Calculated properties

Within HSEsol, Ga5PtU [P4/mmm] (remark: doubtful: the cells may be in different spin or electronic states, so their differences needn't come from the stated change) is found to have an electronic density of states near the Fermi level (within about 0.2 eV) of 0.281 states/eV per atom.
VZn [P4/nmm] was studied in DFT-r2SCAN (remark: doubtful), where its electronic density of states near the Fermi level (within about 0.2 eV) equals 0.710 states/eV per atom and its average Fermi velocity equals 2.900 10⁵ m/s.
Within DFT-PBEsol, TaRuCo2 [I4/mmm] (-1.6% biaxial strain in the (001) plane) is found to have an electronic density of states near the Fermi level (within about 0.2 eV) of 0.844 states/eV per atom, an average Fermi velocity of 3.017 10⁵ m/s, a strain energy per atom of 10.27 meV atom⁻¹ and a direction-averaged in-plane stress σip (positive for tension) of -8.274 GPa.
Within DFT-HSE06, Ni2Te [Cmcm] is found to have an electronic density of states near the Fermi level (within about 0.2 eV) of 0.549 states/eV per atom.
Within HSE12, Ti4CoHg3 [P4/mmm] (on the lattice of Ti4CoZn3) is found to have an electronic density of states near the Fermi level (within about 0.2 eV) of 0.591 states/eV per atom.
Within r²SCAN-L, Ba2TiTaO6 [Fm-3m] (at 3 GPa) is found to have an electronic density of states near the Fermi level (within about 0.2 eV) of 0.229 states/eV per atom.
Within DFT-r2SCAN, AlNi4La2Si3 [P-4m2] is found to have an electronic density of states near the Fermi level (within about 0.2 eV) of 0.647 states/eV per atom.
TaTlCsCl6 [P3m1] (+1.5% biaxial strain parallel to (0001)) was studied in DFT-PBEsol, where its electronic density of states near the Fermi level (within about 0.2 eV) equals 1.031 states/eV per atom, its strain energy per atom equals 1.420 meV atom⁻¹ and its direction-averaged in-plane stress σip (positive for tension) equals 0.527 GPa.
Within GAM, Lu4FeZn3 [P4/mmm] is found to have an electronic density of states near the Fermi level (within about 0.2 eV) of 0.846 states/eV per atom.
CoRh2ScB [P4/mmm] was studied in mBEEF, where its electronic density of states near the Fermi level (within about 0.2 eV) equals 0.246 states/eV per atom, its DOS spin polarization near EF equals -82.78 % and its maximum local spin moment equals 1.140 Bohr magnetons.
FeTiN [P4/nmm] was studied in DFT-HSE06, where its electronic density of states near the Fermi level (within about 0.2 eV) equals 0.237 states/eV per atom, its DOS spin polarization near EF equals -9.25 %, its arithmetic mean of the Voigt and Reuss shear moduli equals 134.6 GPa, its Hill Young's modulus EH equals 333.7 GPa, its C11 equals 398.4 GPa and its C12 equals 165.2 GPa.
ZrSc2MgO [P4/mmm] was studied in mBEEF, where its electronic density of states near the Fermi level (within about 0.2 eV) equals 0.632 states/eV per atom.
Zn5NiTi [P4/mmm] (+1.6% biaxial strain parallel to (001)) was studied in DFT-r2SCAN, where its electronic density of states near the Fermi level (within about 0.2 eV) equals 0.388 states/eV per atom and its direction-averaged in-plane stress σip (positive for tension) equals 1.125 GPa.
Within DFT-r2SCAN, Sc4WMn5 [P4/mmm] (remark: doubtful) is found to have an electronic density of states near the Fermi level (within about 0.2 eV) of 1.018 states/eV per atom, a DOS spin polarization near EF of -38.15 %, a maximum local spin moment of 3.899 Bohr magnetons, a Poisson's ratio νH in the Hill approximation of 0.243, an aggregate compressional wave velocity VP of 4.591 km s⁻¹ and a polycrystalline shear wave velocity of 2.676 km s⁻¹.
Sr5Ag [P4/mmm] (-1% biaxial strain in the (100) plane) was studied in DFT-r2SCAN, where its electronic density of states near the Fermi level (within about 0.2 eV) equals 1.043 states/eV per atom, its strain energy per atom equals 0.892 meV atom⁻¹ and its direction-averaged in-plane stress σip (positive for tension) equals -0.393 GPa.
Within LAK, B11 AgTi (ε_[110] = +1.6%, uniaxial) is found to have an electronic density of states near the Fermi level (within about 0.2 eV) of 0.356 states/eV per atom.
Within rSCAN, Sn2GePb [I-42d] is found to have an electronic density of states near the Fermi level (within about 0.2 eV) of 0.078 states/eV per atom.
RuNb7 [Im-3m] (ε_[001] = +1.5%, uniaxial) was studied in DFT-HSE06, where its electronic density of states near the Fermi level (within about 0.2 eV) equals 0.928 states/eV per atom, its strain energy per atom equals 1.934 meV atom⁻¹ and its σ_uniaxial (tensile > 0) equals 2.866 GPa.
MgVH6 [R-3m] was studied in GAM, where its electronic density of states near the Fermi level (within about 0.2 eV) equals 0.348 states/eV per atom, its DOS spin polarization near EF equals 67.15 % and its maximum local spin moment equals 1.411 Bohr magnetons.
Sc2FeRu3C2P2 [Cm] (+1.6% biaxial strain in the (100) plane, other dimensions held) was studied in DFT-PBEsol, where its electronic density of states near the Fermi level (within about 0.2 eV) equals 0.408 states/eV per atom, its strain energy per atom equals 8.847 meV atom⁻¹ and its direction-averaged in-plane stress σip (positive for tension) equals 6.754 GPa.
Within DFT-HSE06, ZrHf2N2 [R3m] is found to have an electronic density of states near the Fermi level (within about 0.2 eV) of 0.216 states/eV per atom.
Fe3LiC [Pm-3m] was studied in PBEsol+SOC, where its electronic density of states near the Fermi level (within about 0.2 eV) equals 0.785 states/eV per atom, its maximum local spin moment equals 1.748 Bohr magnetons and its maximum absolute site-resolved orbital moment m_orb equals 0.074 Bohr magnetons.
Within SOGGA, LaFeO3 [R-3c] is found to have an electronic density of states near the Fermi level (within about 0.2 eV) of 0.541 states/eV per atom, a DOS spin polarization near EF of -64.08 % and a maximum local spin moment of 2.543 Bohr magnetons. As measured, LaFeO3 (Pnma) has an ordered moment of 4 μB (for Fe, 290 K, neutron powder diffraction).
Within DFT-PBEsol, AlZnY [P6_3/mmc] (-2.4% biaxial strain parallel to (0001)) (remark: doubtful: the average over energy may be far from the value at the Fermi level itself, and can even change the other way) is found to have an electronic density of states near the Fermi level (within about 0.2 eV) of 0.566 states/eV per atom.
Within DFT (LDA), 3R-NbS2 is found to have an electronic density of states near the Fermi level (within about 0.2 eV) of 0.880 states/eV per atom, an average Fermi velocity of 2.558 10⁵ m/s, an arithmetic mean of the Voigt and Reuss shear moduli of 29.87 GPa, a Hill Young's modulus EH of 76.58 GPa, a C11 of 189.2 GPa and a C12 of 64.13 GPa.
Zn2CuCaSe4 [I-42m] was studied in DFT-r2SCAN (remark: doubtful: the average over energy may be far from the value at the Fermi level itself, and can even change the other way), where its electronic density of states near the Fermi level (within about 0.2 eV) equals 0.967 states/eV per atom.
Within r²SCAN+SOC, VRh3As4 [Pm] is found to have an electronic density of states near the Fermi level (within about 0.2 eV) of 0.391 states/eV per atom, a maximum local spin moment of 1.446 Bohr magnetons and a maximum absolute site-resolved orbital moment m_orb of 0.009 Bohr magnetons.
Within DFT-PBEsol, MgPt5Sn [P4/mmm] is found to have an electronic density of states near the Fermi level (within about 0.2 eV) of 0.668 states/eV per atom, an arithmetic mean of the Voigt and Reuss shear moduli of 74.72 GPa, a Hill Young's modulus EH of 198.1 GPa, a C11 of 261.3 GPa, a C12 of 164.2 GPa and a C13 of 148.5 GPa.
Zr2Ti2CN3 [R3m] (-1.2% uniaxial strain along [0001]) was studied in DFT-r2SCAN, where its electronic density of states near the Fermi level (within about 0.2 eV) equals 0.342 states/eV per atom, its strain energy per atom equals 2.060 meV atom⁻¹ and its σ_uniaxial (tensile > 0) equals -4.768 GPa.
VGaO3 [P63/mmc] was studied in PBEsol+SOC, where its electronic density of states near the Fermi level (within about 0.2 eV) equals 0.934 states/eV per atom, its maximum local spin moment equals 1.879 Bohr magnetons and its maximum absolute site-resolved orbital moment m_orb equals 0.081 Bohr magnetons.
Within SCAN, GaNiPdMn [I-4m2] (+2% biaxial (001) strain at constant perpendicular cell length) is found to have an electronic density of states near the Fermi level (within about 0.2 eV) of 0.387 states/eV per atom, an average Fermi velocity of 6.351 10⁵ m/s, a DOS spin polarization near EF of 2.27 % and a maximum local spin moment of 3.880 Bohr magnetons.
Within DFT-r2SCAN, GaAlFeTa6 [P-6] (ε_[0001] = -0.5%, uniaxial) is found to have an electronic density of states near the Fermi level (within about 0.2 eV) of 0.562 states/eV per atom, a strain energy per atom of 0.192 meV atom⁻¹ and a σ_uniaxial (tensile > 0) of -0.631 GPa.